r2SCAN+rVV10 gives the Mössbauer hyperfine parameters of 121Sb in triclinic In2Sb2O5Cl2 [P-1] an average isomer shift relative to InSb of -3.22 mm/s. r2SCAN+U predicts that monoclinic TlCa2PuCl8 [P2/m] has a Tl 6s orbital occupancy per atom of 2.0, a normalized first moment of the occupied Tl 6s projected density of states about the VBM of -3.06 eV, a Tl 6p orbital occupancy per atom of 0.7, a Pu 6d orbital occupancy per atom of 1.7, a Pu 5f orbital occupancy per atom of 5.2 and a normalized first moment of the occupied Pu 5f projected density of states about the VBM of -0.67 eV. DFT (r2SCAN) gives tetragonal ScCu4Zn2 [I4/mmm] an electric field gradient Vzz at Sc of -1.10 ×10²¹ V/m², a Sc quadrupolar asymmetry parameter ηQ of 0.00, an abs(CQ) for Sc of 5.86 MHz, a max. NQR freq. (Sc) of 1.26 MHz, an electric field gradient Vzz at Cu of 1.62 ×10²¹ V/m² and a Cu quadrupolar asymmetry parameter ηQ of 0.37. DFT (r2SCAN) predicts that orthorhombic WMo2NiB3 [Cmcm] has an elastic modulus c11 of 553 GPa, an elastic modulus c12 of 244 GPa, an elastic modulus c13 of 208 GPa, an elastic modulus c22 of 565 GPa, an elastic modulus c23 of 175 GPa and an elastic modulus c33 of 590 GPa. DFT (r2SCAN) gives monoclinic Ba2UO5 [C2/c] a valence-band separation Ev1 − Ev2 of 0.00 eV. DFT (r2SCAN) gives Sc3RhIn3Sn2 [P-62m] a bulk modulus K of 82 GPa. DFT (r2SCAN) predicts that Zn2OSe [I-42d] has an electric field gradient Vzz at Zn of -3.87 ×10²¹ V/m², a Zn quadrupolar asymmetry parameter ηQ of 0.38, an abs(CQ) for Zn of 11.4 MHz, a max. NQR freq. (Zn) of 3.34 MHz, an electric field gradient Vzz at O of 2.66 ×10²¹ V/m² and an O quadrupolar asymmetry parameter ηQ of 0.00. r2SCAN+U gives triclinic MgMnV5O12 [P1] an effective hole mass 5° away from the [11−1] direction of 4.6 m₀, an effective hole mass 20° away from the [1−11] direction of 7.2 m₀ and an effective hole mass 7° away from the [1−1−1] direction of 19 m₀. DFT (r2SCAN) gives Ir [R-3m] a plasma frequency of 9.43 eV, an rms Fermi velocity ⟨v_F²⟩^(1/2) of 7.87 ×10⁵ m/s, a ρλ of 4.73 ×10⁻¹⁶ Ω m², a minimum plasma energy ħω_p of 7.53 eV, a maximum plasma frequency of 10.25 eV and a product of bulk resistivity and mean free path (ρ0λ) along the optimal axis of 4.23 ×10⁻¹⁶ Ω m². Experiment gives Ir (Fm-3m) a product of resistivity and mean free path of 3.8 10⁻¹⁶ Ω m² (film, 295 K, by Fuchs' model, Fuchs-Sondheimer fit of resistivity against thickness). hybrid DFT (HSE06) gives triclinic RhNb3S6 [P-1] a computed band-gap energy of 0.00 eV. DFT (r2SCAN) gives orthorhombic Ac2(CN2)NCl [Cmmm] a valence-band separation Ev1 − Ev2 of 0.45 eV. DFT (r2SCAN) gives alpha-NaHg a Hg 5d contribution to N(EF) in states per eV per Hg atom of 0.005.